DFT results

We ran r2SCAN on Sr3Mg3Mn2Pt4O18 (space group C2/m) and found that its average volume per atom is 13.7 Å³ per atom.

When CdRbCsSiSe4 (space group I222, No. 23) is calculated with r2SCAN+rVV10, the average volume per atom is 30.0 Å³ per atom.

We ran r2SCAN on GaSi4C4N (space group R3m, No. 160) and found that its average volume per atom is 10.5 Å³ per atom.

We ran HSE06 on In2MgSiAs4 (space group I-4, No. 82) and found that its average volume per atom is 25.8 Å³ per atom.

In experiments on InCuS2 (I-42d), the volume is 21.20 Å³/atom (diffraction). We ran r2SCAN on InCuS2 (space group P3m1, No. 156) and found that its average volume per atom is 19.3 Å³ per atom.

We ran HSE06 on GaSiCN (space group P3m1) and found that its average volume per atom is 10.8 Å³ per atom.

When Mg2TeS (space group R3m, No. 160) is calculated with r2SCAN+rVV10, the average volume per atom is 27.6 Å³ per atom.

When RuScBa3O6 (space group R-3c, No. 167) is calculated with r2SCAN, the average volume per atom is 15.5 Å³ per atom.